First-principles data

Formula; Space group; Case; Method; Remark; Largest local magnetic moment (spin contribution) [μB]; experiment
FeZr3Se6; R-3; -; HSE06 hybrid DFT; -; 3.524; -
C20H14MnO10; P-1; -; HSE06 hybrid DFT; -; 4.391; -
Cu4Ni2SiGeO10; Cm; +2.25% uniaxial strain along [001], other dimensions held; HSE06 hybrid DFT; -; 1.739; -
LiMgFeO3; Imm2; -; LMBJ; -; 4.089; -
SnCoF6; I4/m; spins alternating (110) planes; vdW-DF-cx; -; 2.624; -
CrRuIrGa; R3m; +1% uniaxial strain along [1-100]; HSE06 hybrid DFT; doubtful: the result may have an error that comes from the set-up or the analysis; 2.669; -
Ni2SiO4 spinel; -; +3% biaxial strain in the (001) plane, other dimensions held; HSE06 hybrid DFT; -; 1.728; unstrained Ni2SiO4 (Pnma): ordered moment 2.03 μB (for Ni, 2 K, neutron powder diffraction)
VMnSe3; P21/m; -; HSE12s; -; 4.232; -
V3AlC2N2; P-6m2; -; HSE06 hybrid DFT; -; 1.050; -
VTe; Cmcm; +2% biaxial strain in the (001) plane; PBEsol+U; -; 2.437; -
Mo2SrO4; Imma; -; DFT (PBEsol); -; 1.612; -
TiVO3; R3c; -; DFT (PBEsol); -; 1.626; -